Computed values

Within DD-RSH-CAM, Sc2BiSbS6 (Cm) (at the lattice parameters of Sc2BiSbSe6) is found to have a theoretical Eg^dir of 2.270 eV.
Within GW (G0W0 from PBEsol), double perovskite barium yttrium niobate (+2.4% (001) biaxial strain) is found to have a theoretical Eg^dir of 4.337 eV. As measured, unstrained Ba2YNbO6 (Fm-3m) has a band gap of 3.8 eV (powder, diffuse reflectance).
WAlO4 (C2/m) (-1.2% biaxial strain in the (001) plane) was studied in DFT-HSE06, where its theoretical Eg^dir equals 2.392 eV, its E(ε) − E(0) equals 4.240 meV per atom and its mean in-plane normal stress in the tension-positive convention equals -5.473 GPa.
Cs2NiTeO6 (P-3m1) (P = 4 GPa) was studied in DFT-HSE06, where its theoretical Eg^dir equals 3.387 eV.